Sr5Pd2In (Fmmm), Ca substituting for Sr (3-fold site), 1 in 20
functional: r²SCAN
lattice parameter a: 11.81 Å
lattice parameter b: 11.80 Å
c-axis length: 15.38 Å
mean distance between the dopant and its 3 nearest neighbours: 3.154 Å
change in average atomic volume: -0.881 %

Hf5Bi4 (I4/m)
functional: r²SCAN
lattice parameter a: 11.07 Å
c-axis length: 3.853 Å
crystal density: 12.17 g cm⁻³
mean NN distance: 3.005 Å
separation of the closest pair of atoms: 2.988 Å

ilmenite-type LiNbO3 (R-3)
functional: PBEsol
lattice parameter a: 5.193 Å
c-axis length: 14.16 Å
expt.: a = 5.212, c = 14.356 Å (diffraction)

orthorhombic Al3PAs2 (Imm2, No. 44), Ti_{Al} defect (next to 2 As and 2 P), 1 of 15 replaced
functional: r²SCAN
lattice parameter a: 3.990 Å
lattice parameter b: 11.94 Å
c-axis length: 5.594 Å
mean distance between the dopant and its 4 nearest neighbours: 2.493 Å
change in average atomic volume: 0.829 %

rhombohedral La2PtAl3 (R-3m, No. 166), Pb_{Al} defect, 1 of 12 replaced
functional: r²SCAN
lattice parameter a: 5.720 Å
c-axis length: 13.72 Å
mean distance between the dopant and its 6 nearest neighbours: 3.011 Å
change in average atomic volume: 2.472 %

tetragonal Ga2Se2Te (I41md, No. 109), Sb_{Te} defect, 1 of 6 replaced
functional: HSE06
lattice parameter a: 7.361 Å
c-axis length: 10.89 Å
mean distance between the dopant and its 2 nearest neighbours: 2.634 Å
change in average atomic volume: -0.058 %

tetragonal Y2Pt9Sb (P4/mmm, No. 123)
functional: r²SCAN
lattice parameter a: 4.083 Å
c-axis length: 12.22 Å

orthorhombic MgMnSn4 (Fmmm, No. 69)
functional: PBEsol
lattice parameter a: 9.496 Å
lattice parameter b: 9.501 Å
c-axis length: 11.37 Å

Np2Pt2In (P4/mbm)
functional: PBEsol
remark: not the ground state
lattice parameter a: 7.630 Å
c-axis length: 3.653 Å
crystal density: 15.29 g cm⁻³
mean NN distance: 2.845 Å
separation of the closest pair of atoms: 2.812 Å

Ca3Pt3Cu (Cmcm)
functional: r²SCAN
lattice parameter a: 4.235 Å
lattice parameter b: 10.22 Å
c-axis length: 13.79 Å

chalcopyrite AgAlS2 (I-42d, No. 122), Fe_{Al} defect, x_Fe = 25%
functional: HSE06
lattice parameter a: 5.733 Å
c-axis length: 10.46 Å
mean distance between the dopant and its 4 nearest neighbours: 2.286 Å
change in average atomic volume: 0.391 %

1T-NbTe2 (P-3m1), Pb substituting for Nb, 11.1% Pb
functional: r²SCAN+D3(BJ)
remark: doubtful: the cells may differ in a second way, such as a distortion that only some of them made, so their differences needn't come from the stated change
lattice parameter a: 3.788 Å
c-axis length: 6.621 Å
mean distance between the dopant and its 6 nearest neighbours: 2.987 Å
change in average atomic volume: 1.841 %

rhombohedral InGaZnO4 (R3m, No. 160), Mn_{Ga} defect, 1 of 4 replaced
functional: HSE06
lattice parameter a: 3.324 Å
c-axis length: 25.63 Å
mean distance between the dopant and its 5 nearest neighbours: 1.942 Å
change in average atomic volume: 0.224 %

MnFe2PtNi12 (I4/mmm)
functional: r²SCAN
lattice parameter a: 5.040 Å
c-axis length: 14.13 Å

orthorhombic Y7Pd2Se2 (Imm2, No. 44)
functional: r²SCAN
lattice parameter a: 3.905 Å
lattice parameter b: 15.32 Å
c-axis length: 9.457 Å

rhombohedral Nb2AuC (R-3m, No. 166), Cd_{Au} defect, 1 of 7 replaced
functional: r²SCAN
lattice parameter a: 3.160 Å
c-axis length: 20.97 Å
mean distance between the dopant and its 12 nearest neighbours: 3.064 Å
change in average atomic volume: 0.567 %

tetragonal Cr2B (I4/mcm, No. 140), Mn_{Cr} defect, 1 of 16 replaced
functional: r²SCAN
lattice parameter a: 5.104 Å
c-axis length: 4.232 Å
mean distance between the dopant and its 15 nearest neighbours: 2.500 Å
change in average atomic volume: -0.474 %

Sr2BiI, slab cut parallel to the (11-20) plane, ≈10-Å-thick layer, indices in the ordered crystal's lattice basis
functional: PBEsol
lattice parameter a: 8.219 Å
lattice parameter b: 8.412 Å
mean NN distance: 3.261 Å
thickness d from the bottommost to the topmost atom: 7.793 Å

perovskite YbCrO3
functional: PBEsol
remark: doubtful
lattice parameter a: 5.491 Å
c-axis length: 5.113 Å
expt.: a = 5.489, b = 7.471, c = 5.183 Å (powder, X-ray diffraction, on the paper's own axes)

tetragonal Sc5SiTe4 (I4/m, No. 87), Ni_{Si} defect, 1 of 4 replaced
functional: r²SCAN
lattice parameter a: 9.242 Å
c-axis length: 5.786 Å
mean distance between the dopant and its 6 nearest neighbours: 2.508 Å
change in average atomic volume: 0.197 %

tetragonal TiAlN2 (I-42d, No. 122), Zn_{Al} defect, 1 of 8 replaced
functional: r²SCAN
lattice parameter a: 4.520 Å
c-axis length: 8.913 Å
mean distance between the dopant and its 4 nearest neighbours: 2.039 Å
change in average atomic volume: 0.779 %

rhombohedral UAu2Sn (R-3m, No. 166)
functional: PBEsol
lattice parameter a: 4.915 Å
c-axis length: 12.00 Å

Ba3SrTa2O9 (P-3m1), Rb substituting for Ba (12-fold site), 16.7% Rb
functional: r²SCAN
lattice parameter a: 6.003 Å
c-axis length: 7.459 Å
mean distance between the dopant and its 12 nearest neighbours: 3.000 Å
change in average atomic volume: -0.122 %

Hf3V2Se10 (P-1), Bi substituting for Se (site 4 of 5), 1 in 20
functional: rVV10
lattice parameter a: 3.680 Å
lattice parameter b: 8.911 Å
c-axis length: 11.56 Å
change in average atomic volume: 2.611 %

kesterite-type Cu2ZnSnS4, Si_{Sn} defect, x_Si = 20%
functional: HSE06
lattice parameter a: 5.424 Å
c-axis length: 10.79 Å
mean distance between the dopant and its 4 nearest neighbours: 2.158 Å
change in average atomic volume: -1.867 %

MgZn3Te4 (Amm2)
functional: HSE06
lattice parameter a: 4.396 Å
lattice parameter b: 8.809 Å
c-axis length: 12.47 Å

tetragonal ordered In0.75Ga0.25Sb (P-4m2, No. 115)
functional: r²SCAN
lattice parameter a: 4.569 Å
c-axis length: 12.89 Å

tetragonal Ta2NbW5 (P-4m2, No. 115)
functional: r²SCAN
lattice parameter a: 4.536 Å
c-axis length: 6.423 Å

V5WRu4 (P4/mmm)
functional: r²SCAN
lattice parameter a: 3.007 Å
c-axis length: 14.99 Å
crystal density: 10.32 g cm⁻³
mean NN distance: 2.590 Å
separation of the closest pair of atoms: 2.580 Å

rhombohedral KLaS2 (R-3m, No. 166)
functional: PBEsol
lattice parameter a: 4.242 Å
c-axis length: 21.70 Å
crystal density: 3.567 g cm⁻³
mean NN distance: 2.966 Å
average bond length from La to its 6 closest atoms: 2.879 Å
expt.: a = 4.265 Å (X-ray diffraction)

tetragonal Co2CuAl3 (P4/mmm, No. 123), Cd_{Cu} defect, 1 of 4 replaced
functional: r²SCAN
lattice parameter a: 2.838 Å
c-axis length: 9.092 Å
mean distance between the dopant and its 14 nearest neighbours: 2.791 Å
change in average atomic volume: 3.626 %

orthorhombic Pd3Cu3In2 (Pmmm, No. 47), Sn_{In} defect, 1 of 8 replaced
functional: r²SCAN
lattice parameter a: 3.957 Å
lattice parameter b: 3.967 Å
c-axis length: 7.612 Å
mean distance between the dopant and its 12 nearest neighbours: 2.763 Å
change in average atomic volume: 0.106 %